Measurements on unstrained AgCuS (Cmcm) find a volume of 18.00 Å³/atom (diffraction). AgCuS [Cmcm] (-2.4% uniaxial strain along [100]) was studied in DFT-PBEsol, where its volume equals 18 Å³ per atom.

When unstrained AgAlO2 (Pna21) is measured, the band gap is 2.95 eV (powder). AgAlO2 [P63/mmc] (ε_biax = +4.5% in the (0001) plane, all other strains zero) was studied in GW (G0W0@PBEsol), where its calculated band gap equals 2.7 eV.

Within PBE+U, YFeGeO5 [P1] is found to have a volume of 13 Å³ per atom.

Within DFT-PBE, Pt3Ni3GeSi2 [I-4m2] (remark: doubtful: it includes the strain energy of another functional's geometry) is found to have a formation energy of -0.5 eV per atom.